crystal  symmetry  system  observed  functional  remark  result
Al$_{3}$Ga$_{2}$AsSb$_{4}$  Cm  +1% [010] uniaxial strain  -  HSE06 hybrid DFT  -  maximum first-shell bond length around antimony 2.678 Å; avg. transverse strain ε$_{T}$ -0.234 %
Pt$_{3}$Fe  I4/mmm  -  Pt3Fe (phase not stated): ordered moment = 3.3 μB (for Fe)  mBEEF  -  D(E) averaged from about 0.2 eV below to about 0.2 eV above E$_{F}$ 0.908 states/eV per atom; average electron speed at the Fermi level 2.991 10⁵ m/s; near-E$_{F}$ spin polarization -4.03 %; largest atomic spin magnetic moment 3.424 μB
TlNbF8  Amm2  on the lattice of ScNbF8  -  DD-r2SCANH  -  computed smallest valence-to-conduction band gap at the same k-point 6.769 eV
CsRb2RhO4  I-4m2  -  -  SevenNet-0 (machine-learned potential)  -  volume 22.5 A^3/atom
C$_{5}$H$_{4}$Br$_{2}$OS$_{2}$  C2/c  under 2 GPa  C5H4Br2OS2 (C2/c): a = 14.903, b = 7.88, c = 7.401 Å (single crystal, 100 K, single-crystal diffraction, on the paper's own axes)  r2SCAN+D3(BJ)  -  a-axis lattice constant 14.44 Å; lattice constant b 7.714 Å; length of lattice vector c 6.915 Å; crystal density 2.719 g/cc; average nearest-neighbor distance ⟨d$_{NN}$⟩ 1.362 Å; shortest S–neighbor distance in the first coordination shell 1.731 Å
Mg2CoAl  P63/mmc  -  -  PET-OMat-S (machine-learned potential)  -  wavenumber of the lowest-lying optical phonon at the Brillouin zone centre (negative if imaginary) 116.2 cm^-1
CdTiN2  I-42d  -  -  DFT (PBEsol)  -  bulk elastic modulus 150 GPa
Ge$_{4}$Zn$_{2}$O$_{4}$Br$_{3}$Cl  P1  under 2 GPa  -  HSE06 hybrid DFT  -  computed smallest valence-to-conduction band gap at the same k-point 3.227 eV
AlCu$_{2}$Ca  R$\bar{3}$m  -  -  DFT (PBEsol)  -  E$_{f}$ -0.24 eV/atom
LaY2RhPd2In3  Amm2  -  -  r2SCAN meta-GGA  -  E$_{f}$ -0.88 eV/atom
PtLuLiGe  F$\bar{4}$3m  -  -  r2SCAN meta-GGA  -  E$_{f}$ -0.89 eV/atom
In$_{2}$Rh$_{4}$HfSi  P4/mmm  -  -  HSE06 hybrid DFT  without LO-TO splitting  highest phonon wavenumber at q = 0 (without LO–TO splitting) 246 cm^-1
Y3GaAl3P7  R3m  -  -  DFT (PBEsol)  doubtful  directionally averaged hole effective mass (harmonic mean) 2.013 m₀
Pt5Sn2  P4/mmm  -  -  HSE06 hybrid DFT  -  D(E) averaged from about 0.2 eV below to about 0.2 eV above E$_{F}$ 0.156 states/eV per atom; shear modulus (VRH average) 67.50 GPa; aggregate Young's modulus Y (VRH) 181.6 GPa; elastic modulus C$_{11}$ 261.7 GPa; elastic modulus C$_{12}$ 145.6 GPa; elastic modulus C$_{13}$ 174.2 GPa
Ir$_{3}$Co$_{3}$Cr$_{2}$  Fmmm  +0.75% [100] uniaxial strain  -  DFT (PBEsol)  doubtful  volume 12.0 A^3/atom
PbGeAs$_{2}$  I$\bar{4}$2d  -  -  PET-OMat-S (machine-learned potential)  doubtful: it relaxed to a cell whose proportions differ from the given one's by over 8%; without LO-TO splitting  highest phonon wavenumber at q = 0 (without LO–TO splitting) 253 cm^-1